crystal	symmetry	theory	result	observed
wolframite-type ScNbO4	P2/c	r²SCANh	calculated band gap 4.94 eV	band gap 4.8 eV (monoclinic wolframite-type, powder, UV-vis diffuse reflectance)
orthorhombic LaP4Sc3	Cmmm	hybrid DFT (HSE06)	density of states within about 0.4 eV of the Fermi energy 0.076 states/eV per atom	-